Computed values

Formula	Space group	Case	Theory	Remark	Result	experiment
La2CI2	P-3m1	-	SevenNet-l3i5+D3(BJ) (machine-learned potential)	-	formation energy per atom -1.1 eV/atom	-
Ca2Cu3As	#166	-	PET-OMat-S (machine-learned potential)	-	formation energy per atom -0.3 eV/atom	-
Ga4AlAsBi4	#44	at the lattice parameters of Ga4AlAsSb4	DFT-HSE06	-	calculated bandgap energy 0.0 eV	-
Au6InSn2	#12	strained +0.75% in shear between [100] and [010]	DFT-PBEsol	-	mean nearest-neighbour distance 2.835 Å; shortest In–neighbor distance in the first coordination shell 2.834 Å; maximum distance from In to its first-shell neighbors 2.914 Å	-
Na2LiCu3Ge6	#155	-	PET-OMat-S (machine-learned potential)	without LO-TO splitting	top zone-centre optical mode 234 cm⁻¹	-
CaMg2CdSe4	Fmmm	-	SCAN+rVV10	doubtful	harmonic mean of the directional hole effective masses 0.469 m_0	-
stannite Cu2CdSnSe4	I-42m	+4.5% shear strain between [100] and [001]	DFT-r2SCAN	-	mean nearest-neighbour distance 2.469 Å; shortest Sn–neighbor distance in the first coordination shell 2.576 Å; maximum distance from Sn to its first-shell neighbors 2.594 Å	-
MgCdZn4Se6	#8	-	DFT-PBEsol	-	V/N 24 Å3/atom	-
Al6BAs7	#160	-	PET-OMat-S (machine-learned potential)	-	formation energy per atom -0.3 eV/atom	-
FeAlSn	#107	-	DFT-PBEsol	-	orbital moment of the most magnetic element 0.042 μ_B	-
C9H6FNO3Se	#2	-	rVV10	-	modulus of rigidity (Hill average) 4.79 GPa; Young's modulus (Voigt–Reuss–Hill average) 13.03 GPa; ν_VRH 0.360	-
In2Al2As3Sb	#42	-	SCAN+rVV10	-	electron effective mass m* 0.07 m_0	-
WFe2Ni	P4/mmm	+1.6% biaxial strain in the (001) plane, other dimensions held	PBEsol+SOC	-	total magnetic moment per atom 0.4 Bohr magnetons per atom	-
Ge2S2SeTe	#6	-	LAK	-	mean density of states in a window of roughly ±0.2 eV centred on E_F 0.239 states/eV per atom	-
Ta2MnCuPt12	#139	-	DFT-r2SCAN	-	mean density of states in a window of roughly ±0.4 eV centred on E_F 0.573 states/eV per atom; spin polarization near the Fermi level 5.50 %; maximum local spin moment 4.150 μ_B	-
V2Ir3Zn	P4/mmm	at 4.5 GPa	DFT-r2SCAN	-	change in cell volume -1.663 %	-
TiAg4Cu5	#156	at the lattice parameters of CoAg4Cu5	DFT (LDA)	-	mean density of states in a window of roughly ±0.2 eV centred on E_F 0.395 states/eV per atom	-
Sn3Si3C4Ge2	#8	-	DFT-r2SCAN	-	formation energy per atom 0.5 eV/atom	-
magnetite (Fe3O4)	Fd-3m	+1% uniaxial strain along [110]	MS-PBEl	-	total magnetic moment per atom 0.6 Bohr magnetons per atom	unstrained Fe3O4 (magnetite, Fd-3m): saturation moment per atom 0.586 μB (0 K)
ZnAs2 (zinc diarsenide)	#33	-	TASK	-	calculated E_g^dir 1.943 eV	ZnAs2 (monoclinic, P21/c): band gap 1.05 eV (exciton optical spectroscopy)
La2GeBr2	#164	strained +3.38% in shear between [1-100] and [11-20]	HSE06+D3	-	calculated bandgap energy 0.6 eV	-
t-selenium	-	strained +1.5% in shear between [11-20] and [0001]	mBJ	doubtful	harmonic mean of the directional hole effective masses 0.603 m_0	unstrained Se (trigonal, P3121): hole mass 1.4 m_e (density-of-states)
CsGeH	P21/m	-	DFT-PBEsol	without LO-TO splitting	top zone-centre optical mode 1694 cm⁻¹	-
211 MAX phase Zr2AlC	-	-	DFT-r2SCAN	-	calculated bandgap energy 0.0 eV	-